Calculated properties

* chalcopyrite ZnSnP2: r²SCAN density 4.526 g cm⁻³, mean NN distance 2.414 Å, cell parameter a 5.647 Å, c 11.32 Å, ⟨d⟩ from the P site to its 4 NNs 2.449 Å [measured: density 4.52 g/cm³ (chalcopyrite, 298 K, X-ray), a = 5.65, c = 11.3 Å]
* HgZnSe2 in R3m: DFT-LDA density 7.093 g cm⁻³, mean NN distance 2.473 Å, cell parameter a 4.111 Å, c 20.35 Å, ⟨d⟩ from the Se site to its 4 NNs 2.531 Å
* ScTaP2Cl2 in P2/m: PBE+D3(BJ) density 4.909 g cm⁻³, mean NN distance 2.482 Å, cell parameter a 5.989 Å, unit-cell parameter b 3.251 Å, c 6.264 Å, conventional unit-cell parameter β 95.74 °
* tetragonal Y2O2Te in I4/mmm: GGA-PBEsol density 6.022 g cm⁻³, mean NN distance 2.459 Å, cell parameter a 3.889 Å, c 12.30 Å, ⟨d⟩ from the Y site to its 4 NNs 2.223 Å
* rhombohedral NaSbS3 in R3c: GGA-PBEsol density 3.567 g cm⁻³, mean NN distance 2.511 Å, cell parameter a 6.753 Å, c 17.04 Å, ⟨d⟩ from the Sb site to its 6 NNs 2.569 Å
* ZrOs in Pm-3m: GGA-PBEsol density 13.65 g cm⁻³, mean NN distance 2.812 Å, cell parameter a 3.247 Å, ⟨d⟩ from the Os site to its 8 NNs 2.812 Å [measured: a = 3.263 Å (diffraction)]
* SrSnO2S in P4/mmm: GGA-PBEsol density 5.281 g cm⁻³, mean NN distance 2.318 Å, cell parameter a 4.112 Å, c 5.030 Å, ⟨d⟩ from the Sr site to its 12 NNs 3.135 Å
* monoclinic NaLiY2Te4 in Cm: r²SCAN density 4.931 g cm⁻³, mean NN distance 3.015 Å, cell parameter a 14.57 Å, unit-cell parameter b 4.404 Å, c 7.684 Å, conventional unit-cell parameter β 101.1 °
* rhombohedral PdCoNi6 in R-3m: GGA-PBEsol density 9.693 g cm⁻³, mean NN distance 2.371 Å, cell parameter a 3.968 Å, c 19.51 Å, ⟨d⟩ from the Pd site to its 8 NNs 2.478 Å
* hexagonal BaSrZr2S6 in P-6m2: GGA-PBEsol density 4.152 g cm⁻³, mean NN distance 2.702 Å, cell parameter a 6.717 Å, c 6.139 Å, ⟨d⟩ from the Zr site to its 6 NNs 2.538 Å
* rhombohedral LaTlSSe in R3m: GGA-PBE density 6.037 g cm⁻³, mean NN distance 3.028 Å, cell parameter a 4.360 Å, c 22.77 Å, ⟨d⟩ from the La site to its 6 NNs 2.969 Å
* Ni2MnGa in Fm-3m: GGA-PBEsol density 8.622 g cm⁻³, mean NN distance 2.474 Å, cell parameter a 5.713 Å, ⟨d⟩ from the Ga site to its 8 NNs 2.474 Å [measured: density 8.13 g/cm³ (single crystal), a = 5.835 Å (L21, powder, X-ray diffraction)]
* alpha-Ti in P6_3/mmc: GGA-PBEsol density 4.764 g cm⁻³, mean NN distance 2.839 Å, cell parameter a 2.898 Å, c 4.588 Å, ⟨d⟩ from the Ti site to its 12 NNs 2.869 Å [measured: density 4.5 g/cm³ (α, hexagonal), a = 2.95, c = 4.68 Å (cph)]
* sphalerite ZnTe: GGA-PBEsol density 5.766 g cm⁻³, mean NN distance 2.623 Å, cell parameter a 6.058 Å, ⟨d⟩ from the Zn site to its 4 NNs 2.623 Å [measured: density 5.636 g/cm³ (cubic, single crystal, 298 K), a = 6.089 Å]
* orthorhombic HfMoNb2N4 in Pmm2: GGA-PBEsol density 10.22 g cm⁻³, mean NN distance 2.184 Å, cell parameter a 2.971 Å, unit-cell parameter b 5.507 Å, c 5.126 Å, ⟨d⟩ from the Mo site to its 6 NNs 2.185 Å
* CdGeAs2 in Pmm2: GGA-PBEsol density 5.510 g cm⁻³, mean NN distance 2.515 Å [measured: CdGeAs2 (chalcopyrite, I-42d): density 5.6 g/cm³ (pycnometric)]
* cubic Mg3As2 in Pn-3m: GGA-PBE density 3.081 g cm⁻³, mean NN distance 2.691 Å, cell parameter a 6.215 Å, ⟨d⟩ from the As site to its 6 NNs 2.691 Å [measured: a = 6.1 Å (diffraction); Mg3As2 (phase not stated): density 3.15 g/cm³ (298 K)]
* tetragonal Ba2AlVSe6 in P4/mmm: GGA-PBE density 5.342 g cm⁻³, mean NN distance 2.711 Å, cell parameter a 4.987 Å, c 10.33 Å, average distance from the Se site to its first coordination shell 2.504 Å
* monoclinic Ge2Si3 in C2/m: r²SCAN density 3.617 g cm⁻³, mean NN distance 2.371 Å, cell parameter a 20.29 Å, unit-cell parameter b 3.909 Å, c 5.522 Å, conventional unit-cell parameter β 105.8 °
* tetragonal CdMg4O5 in I-4m2: r²SCAN density 3.801 g cm⁻³, mean NN distance 1.997 Å, cell parameter a 3.285 Å, c 23.44 Å, ⟨d⟩ from the Mg site to its 4 NNs 1.978 Å
* hexagonal LaF3 in P6_3/m: GGA-PBE density 4.839 g cm⁻³, mean NN distance 2.429 Å, cell parameter a 6.308 Å, c 3.902 Å, ⟨d⟩ from the F site to its 11 NNs 2.788 Å [measured: LaF3 (hexagonal, P-3c1): density 5.9 g/cm³ (298 K)]
* hexagonal InAlTe3 in P6_3/mmc: GGA-PBE density 5.367 g cm⁻³, mean NN distance 2.818 Å, cell parameter a 4.607 Å, c 17.66 Å, average distance from the Te site to its first coordination shell 2.928 Å
* rocksalt YAs, uniaxial strain ∥ [001]: -1.5%: GGA-PBEsol density 5.806 g cm⁻³, mean NN distance 2.830 Å, minimum first-shell distance around As 2.830 Å, distance from As to its farthest first-shell neighbor 2.877 Å, ⟨ε_⊥⟩ 0.161 % [measured: unstrained YAs (cubic, Fm-3m): density 5.59 g/cm³]
* B1 SiC: GGA-PBE density 3.960 g cm⁻³, mean NN distance 2.033 Å, cell parameter a 4.067 Å, shortest interatomic distance involving Si 2.033 Å [measured: SiC (P63mc): density 3.217 g/cm³ (green abrasive grain, 99.5% SiC)]